Computed values

| Crystal | Symmetry | System | Method | Result | lab value |
|---|---|---|---|---|---|
| triclinic Nb4Ru | P-1, no. 2 | neutral niobium-site vacancy (next to 12 Nb and 2 Ru), supercell of 35 atoms | vdW-DF2 | average DOS within approximately ±0.4 eV of the Fermi level 0.896 states/eV per atom | - |
| monoclinic Cl2O5Sb4 | P21/c, no. 14 | sulfur at the chlorine position, 1 of 8 replaced | DFT-r2SCAN | computed largest E_g near the Fermi energy 2.133 eV; computed energy separation between the highest filled and lowest empty states 0.643 eV | undoped Cl2O5Sb4 (monoclinic, P21/c): band gap = 3.36 eV (powder, UV-vis diffuse reflectance) |
| hexagonal Al3Ir2La | P6/mmm, no. 191 | strontium at the lanthanum position, 1 of 6 replaced | MACE-MPA-0 (machine-learned potential) | substitutional energy 1.24 eV | - |
| Zr3N | R-3c | - | r2SCAN+rVV10 | average DOS within approximately ±0.4 eV of the Fermi level 0.725 states/eV per atom | - |